{"compound": "Nb12RuAl3", "space_group": "Pmmm", "method": "DFT-r2SCAN", "ε2^inter(3 eV)": 19, "ε2^inter(5 eV)": 11}
{"compound": "Rb2MnCr2Se6", "space_group": "C2/m", "method": "r2SCAN+rVV10", "Rb-site Vzz [×10²¹ V/m²]": -7.38, "EFG asymmetry parameter η at the Rb site": 0.05, "magnitude of CQ(Rb) [MHz]": 23.8, "highest Rb NQR frequency [MHz]": 11.9, "Mn-site Vzz [×10²¹ V/m²]": 0.84, "EFG asymmetry parameter η at the Mn site": 0.16}
{"compound": "Cs3Pa2S7", "space_group": "Cmmm", "method": "r2SCAN+rVV10", "Fermi-level DOS including spin-orbit effects [per eV per atom]": 0.45}
{"compound": "fischesserite (Ag3AuSe2)", "method": "DFT-r2SCAN", "bulk modulus B0 [GPa]": 57}
{"compound": "Th2Ni17-type Yb2Fe17", "method": "DFT-r2SCAN", "average QTAIM atomic volume of Yb [Å^3]": 15.0, "average QTAIM atomic volume of Fe [Å^3]": 13.6}
{"compound": "cubic Cr3B7O13Br boracite", "method": "r2SCAN+U", "magnetic moment [μB per atom]": 0.00}
{"compound": "Ba2LaTeO6", "space_group": "C2/m", "method": "DFT-r2SCAN", "magnetic moment at the Te site [Bohr magnetons]": 0.08}
{"compound": "YScNiRu", "space_group": "P4mm", "method": "DFT-r2SCAN", "shear modulus G [GPa]": 53.4, "elastic modulus (E) [GPa]": 139, "Poisson's ratio": 0.30, "theoretical density [g/cc]": 6.91, "incompressibility K [GPa]": 116, "universal anisotropy index A^U": 0.31}
{"compound": "LaYAgAu", "space_group": "Amm2", "method": "DFT-r2SCAN", "elastic tensor component C44 [GPa]": 0.3, "elastic tensor component C55 [GPa]": 28.2, "elastic tensor component C66 [GPa]": 35.2}
{"compound": "NaCr2MoF8", "space_group": "C2/m", "method": "DFT-HSE06", "max abs(m) in Cr atomic spheres [Bohr magnetons]": 3.08, "max abs(m) in Mo atomic spheres [Bohr magnetons]": 1.77}
{"compound": "C7H8N4", "space_group": "P21212", "method": "r2SCAN+rVV10", "electron effective mass for density of states calculations [m_0]": 1.8, "conduction band effective density of states Nc at 300 K [cm⁻³]": 6e+19, "ΔE to next CB [eV]": 0.16, "valence-band hole effective mass [m_0]": 7.5, "DOS effective mass m*_DOS (holes) [m_0]": 10, "valence-band effective DOS at 300 K [cm⁻³]": 8e+20}
{"compound": "BiMnVO5", "space_group": "P-1", "experiment": "band gap = 1.8 eV (powder, diffuse reflectance)", "method": "r2SCAN+U", "calculated lowest direct bandgap [eV]": 1.43, "calculated SOC-corrected band gap [eV]": 1.33}
{"compound": "SrWO2N", "space_group": "P1", "method": "DFT-r2SCAN", "average QTAIM atomic volume of Sr [Å^3]": 15.7, "average QTAIM atomic volume of W [Å^3]": 9.8, "average QTAIM atomic volume of O [Å^3]": 12.3, "average QTAIM atomic volume of N [Å^3]": 12.9}
{"compound": "Ti2Ni2Cu3", "space_group": "C2/m", "method": "DFT-r2SCAN", "ε2^inter(0.5 eV)": 35, "ε2^inter(0.75 eV)": 33, "ε2^inter(1 eV)": 20, "ε2^inter(1.25 eV)": 22, "ε2^inter(1.5 eV)": 24, "ε2^inter(2 eV)": 24}
{"compound": "Li2ThSnCl8", "space_group": "P-1", "method": "r2SCAN+rVV10 shifted to the HSE06 gap", "principal refractive index at 589 nm (31° from b)": 1.82, "n (λ = 589 nm, E at 38° to a)": 1.90, "RI at 589 nm (7° from the c axis)": 1.94}
{"compound": "RbFeIrO6", "space_group": "C2", "method": "r2SCAN+U shifted to the HSE06 gap", "calculated E_onset − Eg [eV]": 0.07, "photon energy at which the direct absorption coefficient reaches 10 μm⁻¹ [eV]": 1.91, "direct absorption coefficient at 589 nm [per μm]": 18, "theoretical maximum power conversion efficiency of a 0.5 μm thick solar cell from direct absorption [%]": 27.1}
{"compound": "RbCdRhCl6", "space_group": "P312", "method": "DFT-HSE06", "calculated bandgap [eV]": 3.65}
{"compound": "C8H3Cl2FN2", "space_group": "P21/c", "method": "r2SCAN+rVV10", "calculated bandgap [eV]": 2.99}
{"compound": "Rb2CaCdCl6", "space_group": "Fm-3m", "method": "r2SCAN + SOC", "SO split-off energy [eV]": 0.065, "valence-band spin-splitting energy [meV]": 0.00, "valence-band spin-splitting strength αv [eV Å]": 0.00, "spin-orbit-induced spin splitting in the conduction band [meV]": 0.00, "k-linear conduction-band spin-splitting coefficient [eV Å]": 0.00}
{"compound": "high-temperature germanium(IV) sulfide", "experiment": "density = 2.935 g/cm³ (α (high-temperature form)); GeS2 (amorphous): shear modulus = 6.06 GPa (glass, listed for glass transition range), Young's modulus = 20 GPa, bulk modulus = 13.5 GPa", "method": "r2SCAN+rVV10", "shear modulus G [GPa]": 11.1, "elastic modulus (E) [GPa]": 26.7, "Poisson's ratio": 0.21, "theoretical density [g/cc]": 2.93, "incompressibility K [GPa]": 12.7, "universal anisotropy index A^U": 3.6}
{"compound": "BaPdBiSb", "space_group": "Cmcm", "method": "r2SCAN+rVV10", "magnitude of CQ(Pd) [MHz]": 34.0, "highest Pd NQR frequency [MHz]": 9.47, "Bi-site Vzz [×10²¹ V/m²]": -47.6, "EFG asymmetry parameter η at the Bi site": 0.05, "magnitude of CQ(Bi) [MHz]": 485, "highest Bi NQR frequency [MHz]": 80.9}
{"compound": "Y5CuTe4", "space_group": "I4/m", "method": "r2SCAN+rVV10", "formation enthalpy [eV atom⁻¹]": -1.30}
{"compound": "Cu3O3F", "space_group": "P-1", "method": "DFT-HSE06", "max abs(m) in Cu atomic spheres [Bohr magnetons]": 0.71, "max abs(m) in O atomic spheres [Bohr magnetons]": 0.16}
{"compound": "TmPtAs", "space_group": "P63/mmc", "method": "DFT-r2SCAN", "5d orbital population per Tm atom (occupied states)": 2.1, "DOS-weighted average of E − EF over occupied Tm 5d states [eV]": -3.38, "5d orbital population per Pt atom (occupied states)": 8.9, "DOS-weighted average of E − EF over occupied Pt 5d states [eV]": -3.82, "4s orbital population per As atom (occupied states)": 1.5, "DOS-weighted average of E − EF over occupied As 4s states [eV]": -12.09}
{"compound": "ordered ZnTe0.5Se0.5", "space_group": "I-42d", "method": "r2SCAN+rVV10", "elastic tensor component C11 [GPa]": 82.2, "elastic tensor component C12 [GPa]": 47.8, "elastic tensor component C13 [GPa]": 48.1, "elastic tensor component C33 [GPa]": 82.3, "elastic tensor component C44 [GPa]": 37.8, "elastic tensor component C66 [GPa]": 37.1}
{"compound": "Sr3Cu2P4", "space_group": "C2/m", "method": "DFT-r2SCAN", "average QTAIM atomic volume of Sr [Å^3]": 18.7, "average QTAIM atomic volume of Cu [Å^3]": 16.5, "average QTAIM atomic volume of P [Å^3]": 26.3}
{"compound": "NiSn4", "space_group": "Ccce", "method": "DFT-r2SCAN", "ε2^inter(0.5 eV)": 80, "ε2^inter(0.75 eV)": 71, "ε2^inter(1 eV)": 59, "ε2^inter(1.25 eV)": 52, "ε2^inter(1.5 eV)": 54, "ε2^inter(2 eV)": 36}
{"compound": "Y3CAs", "space_group": "Cmcm", "method": "DFT-r2SCAN", "ρλ figure of merit along the worst transport axis [×10⁻¹⁶ Ω m²]": 134}
{"compound": "Tl2DyInI6", "space_group": "R3", "method": "r2SCAN+rVV10", "volume [Å³ per atom]": 44.3}
{"compound": "Mn3NiIr4", "space_group": "Pmmm", "method": "DFT-r2SCAN", "saturation magnetisation μ_0M_s [T]": 0.40, "spin polarization ratio at the Fermi level [%]": 26}
{"compound": "La20Cr8C12Te7", "space_group": "Fm-3m", "method": "DFT-r2SCAN", "volume [Å³ per atom]": 23.9}
{"compound": "Y4RuCu", "space_group": "C2/c", "method": "DFT-r2SCAN", "magnitude of CQ(Cu) [MHz]": 17.0, "highest Cu NQR frequency [MHz]": 8.94}